Calculated properties

| Formula | Symmetry | System | Theory | Remark | Result | lab value |
|---|---|---|---|---|---|---|
| V2Pd | Fmmm | - | PET-OMAD-S (machine-learned potential) | - | cell volume per atom 13.4 A^3/atom | - |
| BeZnSnGeP4 | Ama2 | - | DFT (PBEsol) | doubtful: it relaxed to a cell whose proportions differ from the given one's by over 8% | energy relative to the I-4 ordering 26.34 meV atom⁻¹ | - |
| Cl6CsI | R-3 | - | WC | - | median photon energy of the optical transitions 4.721 eV | - |
| PbCd4Se5 | R3m | - | HSE06 hybrid DFT | - | calculated energy gap 1.64 eV | - |
| O3PbZr | Pbam | (001) biaxial strain, ε = +3% | r2SCAN meta-GGA | - | hole effective mass mh* harmonically averaged over directions 0.727 mₑ; elastic strain energy 16.45 meV atom⁻¹; mean in-plane stress σ∥ (positive = tensile) 5.425 GPa | - |
| Ba3IrO5 | Immm | - | vdW-DF-C09 | doubtful: it includes the strain energy of another functional's geometry | ΔEf -2.51 eV atom⁻¹ | - |
| KLaHf2O6 | Amm2 | - | SCAN | - | ΔEf -3.66 eV atom⁻¹ | - |
| FeGa3 | P42/mnm | -1.5% uniaxial strain along [100] | HSE06 hybrid DFT | - | cell volume per atom 15.4 A^3/atom | unstrained FeGa3 (P42/mnm): volume 16.07 Å³/atom (diffraction) |
| Ni3Sb4 | C2/m | at a pressure of 7.5 GPa | optB88-vdW | - | density of states within about 0.2 eV of the Fermi energy 0.481 states/eV per atom | - |
| Br6Cs2Te | Fm-3m | using the Cs2TeI6 cell parameters | r2SCAN meta-GGA | - | bulk modulus B 1 GPa | - |
| Pd6RhW | P4/mmm | - | r2SCAN meta-GGA | - | cell volume per atom 14.7 A^3/atom | - |
| Ge3Ir2RhSc3 | Amm2 | - | r2SCAN meta-GGA | - | cell volume per atom 16.5 A^3/atom | - |
| Hf4Ru3Zn | P4/mmm | at a pressure of 8 GPa | HSE06 hybrid DFT | - | calculated energy gap 0.00 eV | - |
| N4Ru3Zr | Cmmm | at a pressure of 12 GPa | DFT-LDA | - | density of states within about 0.2 eV of the Fermi energy 0.928 states/eV per atom | - |
| PuRu | Pm-3m | +0.8% [110] uniaxial strain | r2SCAN meta-GGA | doubtful | cell volume per atom 19.6 A^3/atom | unstrained PuRu (Pm-3m): volume 19.03 Å³/atom (diffraction) |
| CrZn12 | Im-3 | - | DFT (PBEsol) | not the ground state | density of states within about 0.4 eV of the Fermi energy 0.419 states/eV per atom; degree of spin polarisation around EF -1.88 %; maximum site-projected spin moment 2.301 Bohr magnetons | - |
| NaUSe4 | R-3m | - | DFT (PBEsol) | - | calculated energy gap 0.00 eV | - |
| FePd2Pt | P3m1 | UUDD spin arrangement | DFT (PBEsol) | - | avg. NN distance rNN 2.623 angstrom | - |
| N2NaV | Fd-3m | - | DFT (PBEsol) | - | cell volume per atom 17.0 A^3/atom | - |
| MoRu2Ti3 | P4/mmm | - | GAM | - | bulk modulus B 188 GPa | - |
| CaIn2O6Si | Cc | at a pressure of 2 GPa | r2SCAN meta-GGA | - | calculated min. direct gap 2.841 eV | - |
| Al2GeN4Zn | I-42m | - | optPBE-vdW | - | cell volume per atom 11.2 A^3/atom | - |
| Ge2ZrSnO6 | P4/mmm | - | evGW0@r²SCAN | - | calculated energy gap 1.82 eV | - |
| Ga4PtSr2Zn3 | P-4m2 | - | r2SCAN meta-GGA | - | density of states within about 0.2 eV of the Fermi energy 0.404 states/eV per atom | - |